## VFeCo (space group I4mm)
DFT (r2SCAN) results
current spin polarization: -9 %
minimum plasma frequency over all directions: 3.95 eV
maximum directional plasma frequency ω_p,max: 5.02 eV
resistivity × mean free path (ρλ): 8.7 10⁻¹⁶ Ω m²
resistivity × electron MFP, best axis: 7.8 10⁻¹⁶ Ω m²
ρλ along the worst axis: 11.1 10⁻¹⁶ Ω m²

## Sn4As3 (space group R-3m)
DFT (r2SCAN) results
electrical resistivity at 300 K: 24.1 μΩ cm
measured: resistivity = 34 μΩ cm (single crystal, in the basal plane, 300 K, four-probe)